We ran HSE06@PBE on Ga8As7P [P3m1] (-1.6% biaxial strain in the (0001) plane) and found that its computed band gap is 1.50 eV.

When HfWO5 [Pmc21] (on the lattice of TiWO5) is calculated with HSEsol, the computed band gap is 4.22 eV.

Experiment gives HfSe2 (P-3m1) a band gap of 1.1 eV. We ran rev-vdW-DF2 on HfSe$_2$ [P6$_3$/mmc, hexagonal] and found that its computed band gap is 0.00 eV.

We ran DFT (LDA) on Li$_2$CuO$_2$ [C2/c, monoclinic] (-0.5% uniaxial strain parallel to [100]) and found that its computed band gap is 0.00 eV.

When CuSn [P4/mmm, tetragonal] is calculated with DFT (PBE), the computed band gap is 0.00 eV.

When Cd3Zn3S5Se [Cm] (-0.5% biaxial strain in the (001) plane) is calculated with PBE0@PBE, the computed band gap is 3.08 eV.

We ran GW (G0W0 from PBE) on SnSi3O8 [C2/m] and found that its computed band gap is 5.85 eV.

When GeO [Cmc2$_1$, orthorhombic] (at 2 GPa) is calculated with GLLB-SC, the computed band gap is 2.95 eV.